First-principles data

InP (indium phosphide), Si_P by r2SCAN+rVV10, against HSE06's band edges => ionization energy of the deepest defect level, measured from the nearer band edge 0.19 eV, acceptor energy level EA measured from the top of the valence band 0.19 eV, classical carrier capture barrier ΔEb 3.51 eV, E_peak of the acceptor emission 1.13 eV
orthorhombic CdAs2 (cadmium diarsenide) [Pna21, no. 33] by G0W0 with spin-orbit coupling => theoretical energy gap 1.65 eV [expt.: CdAs2 (tetragonal, I4122): band gap 1.0 eV]
columbite-type tin dioxide by r2SCANh => cell volume per atom 11.7 Å^3/atom [expt.: SnO2 (P42/mnm): volume 11.97 Å³/atom (diffraction)]
Mg2Ni3Si Laves phase by DFT (r2SCAN) => elongation of the equilibrium crystal shape 1.02, flatness of the minimum-surface-energy crystal shape 1, Wulff area ratio A_{hkl}/A_total for the dominant form 28 %, weighted surface energy γ̄ (Wulff shape) 1.91 J/m^2, formation energy of a 5-nanometer particle -0.254 eV per atom, equilibrium crystal shape (ECS) sphericity Ψ 0.98
Li2CuZn2 [R-3m], (01-12) surface by DFT (r2SCAN) => work function Φ 2.89 eV
Ca3Ga2Ge4O14 [C2] by DD-r2SCANH with spin-orbit coupling => DD-r2SCANH minimum direct gap minus fundamental gap 0.00 eV
tetragonal Ta2Nb2Ru (110) [I4/mmm, no. 139] by the study of adsorption in HSE06+D4 (starting from r2SCAN's structures) => H adsorption energy (HSE06+D4) -1.26 eV
monoclinic TlBa16Cu31O32 (10-1) [C2/m, no. 12] by DFT (r2SCAN) => surface energy 0.67 J/m^2
monoclinic Ag2TeS3 (001) [Cc, no. 9] by r2SCAN+rVV10 (remark: may be polar) => surface energy 0.46 J/m^2
hexagonal LaPd6As4 [P-6m2, no. 187], temperature: 1200 by PET-MAD, by classical dynamics at 300 K => linear thermal expansion coefficient at room temperature from molecular dynamics with a universal interatomic potential 18.8 ×10⁻⁶ K⁻¹
Tl2MnGeTe4 [I-42m] by r2SCAN+rVV10 => magnetic moment 0.00 μB per atom
spinel zinc gallate by QSGW => theoretical energy gap 6.45 eV
rhombohedral Y4BSe3 (01-15) [R-3m, no. 166] by DFT (r2SCAN) => work function Φ 2.65 eV
monoclinic Sr2Hf3O8 [C2/m, no. 12], Sb_i by the study of a defect (r2SCAN, against HSE06's band edges) => ΔHf of the defect at EF = E_VBM + Eg/2 in its most favorable growth limit 4.00 eV, formation energy of the interstitial with the Fermi level at midgap, referenced to the pure element 4.00 eV
TlCu4Se3 [P4/mmm] by DFT-PBEsol => ρ_calc 7.79 g/cm³, D(EF) 0.33 per eV per atom
orthorhombic LiBaYO3 [Cmcm, no. 63] by r2SCAN+rVV10 => ρ_calc 5.38 g/cm³, energy relative to competing phases -11 meV per atom, energy of cohesion 5.90 eV per atom